Ni3TeO6 (No. 146); DFT (PBEsol); lattice constant a: 5.069 Å; lattice constant c: 13.741 Å; vs experiment: a = 5.106, c = 13.762 Å (295 K, X-ray powder diffraction)
Mg7Si4O14(OH)2 (No. 5); r²SCAN0; volume: 9.1 Å³ per atom; vs experiment: Mg7Si4O14(OH)2 (Pmma): volume = 9.28 Å³/atom (diffraction)
M-fergusonite SmNbO4; r²SCAN+D3; static dielectric constant: 19.7; vs experiment: static permittivity = 17.3 (polycrystal, 95.6% dense, Hakki-Coleman microwave resonator)
Fe2MnSi (Fm-3m); DFT (PBE); spin moment of Fe: 0.58 μB; spin moment of Mn: 2.45 μB; vs experiment: ordered moment = 2.3 μB (L2_1 full Heusler, for Mn, neutron diffraction)
SbF3 (No. 40); r²SCAN+D4; volume: 15.9 Å³ per atom; vs experiment: volume = 16.76 Å³/atom (diffraction)
Pb2V2O5(SeO3)2 (No. 2); BLYP; volume: 15.9 Å³ per atom; vs experiment: volume = 14.04 Å³/atom (293 K, diffraction)
KCu4AsS4 (No. 4), on the r2SCAN structure; PBE0; calculated band gap: 2.94 eV
K2EuGeSe5 (No. 14); BEEF-vdW; magnetic moment: 0.78 μB per atom